Formula; Space group; Case; Functional; Result; experimental value
PbNi3O6; R3; -; r2SCAN+U; "density 7.68 g/cm³; energy above competing phases 70 meV/atom"; -
Pt2Sb; I4/mcm; -; r2SCAN; "shear modulus 41 GPa; Young's modulus 113 GPa"; -
BiOF; I4/m; -; HSE06; formation energy -1.7 eV/atom; -
NaNO₃; Cc; -; r2SCAN; "shear modulus 11 GPa; Young's modulus 29 GPa"; NaNO3 (nitratine, R-3c): shear modulus 12 GPa (single crystal, 298 K, isotropic average)
wolframite-type MoNiO₄; P2/c; -; r2SCAN; "density 5.77 g/cm³; cohesive energy 5.44 eV/atom"; -
NiFe2Se3; Pmmn; -; PBEsol; "largest atomic moment 1.60 μB; magnetisation 0.00 T; size of the spin polarisation at Fermi level 0.0 %; lead of parallel spins over the best other order -19 meV per magnetic atom"; -
VUC₂; Pnma; -; r2SCAN; net magnetic moment 0.0 μB/atom; -
BaMgBF₇; R3̄; -; r2SCAN; volume 14 Å³/atom; -
ZrAg₃Cs₂F₁₂; R3̄m; -; r2SCAN; "largest atomic moment 0.58 μB; magnetisation 0.10 T"; -
MnNi₃O₅; C2/m; -; r2SCAN+U; formation energy -1.4 eV/atom; -
ZnCu₂SiTe₄; I4̄; -; HSE06; computed least direct gap 1.48 eV; ZnCu2SiTe4 (tetragonal, I-42m): band gap 1.47 eV
RuNiAs; P4/nmm; -; r2SCAN; "largest atomic moment 0.63 μB; magnetisation 0.27 T; size of the spin polarisation at Fermi level 86 %; lead of parallel spins over the best other order 24.2 meV per magnetic atom"; -
BiAuBa₂; Fm3̄m; -; r2SCAN+rVV10; "density 7.97 g/cm³; cohesive energy 3.73 eV/atom"; -
Mn₂BaO₄; P2₁/c; -; r2SCAN+U+rVV10; net magnetic moment 0.0 μB/atom; -
KGeF₅; P6₃/mmc; -; PBE; computed least direct gap 5.74 eV; -
K2BaCd3; P63/mmc; -; r2SCAN; "density 3.96 g/cm³; energy above competing phases 131 meV/atom; cohesive energy 1.25 eV/atom; states at Fermi level 0.68 per eV per atom"; -
Cu₃K₃P₂; R3̄m; -; r2SCAN; "density 3.32 g/cm³; energy above competing phases -48 meV/atom; cohesive energy 3.04 eV/atom"; -
Ba2TiPoO6; R-3; -; r2SCANh; net magnetic moment 0.0 μB/atom; -
NaKSe; Pnma; -; r2SCAN+rVV10; volume 27 Å³/atom; volume 28.00 Å³/atom (diffraction)
Li8O(BO3)2; P-1; -; HSE06; computed least direct gap 6.30 eV; -
cubic MnCsCl₃; -; -; r2SCAN+U+rVV10 fit to orders, Monte Carlo; Néel temperature by the fit to orders 84 K; MnCsCl3 (R-3m): Néel temperature 67 K
NaLiS; F-43m; -; r2SCANh; net magnetic moment 0.0 μB/atom; -
Ca₃SeS₂; P3̄m1; -; r2SCAN; formation energy -2.4 eV/atom; -
NaLi4Mg(BO3)(CO3)2; Pm; no spin; HSE06; volume 10 Å³/atom; -
V₂NaO₄; Pmc2₁; -; r2SCAN+U; computed band gap 0.4 eV; -
ScVO3; Pnma; -; r2SCAN+U; density 4.62 g/cm³; -
Ag₂NaF₃; R3̄m; -; DD-RSH-CAM with spin-orbit coupling; computed excess of the least direct gap over the band gap by DD-RSH-CAM 0.44 eV; -
ThCuRbS₃; Pnma; -; r2SCAN; volume 23 Å³/atom; -
Mg₃BO₃I₃; P2₁; -; PBE; computed least direct gap 3.35 eV; -
CaRa₂Cl₆; Fm3̄m; -; r2SCAN+rVV10; net magnetic moment 0.0 μB/atom; -
CoSr₂O₃F; P4/nmm; -; r2SCAN; net magnetic moment 0.0 μB/atom; -
PtVP; Pnma; -; PBE; "density 11.01 g/cm³; energy above competing phases 165 meV/atom; cohesive energy 5.35 eV/atom; states at Fermi level 0.57 per eV per atom"; -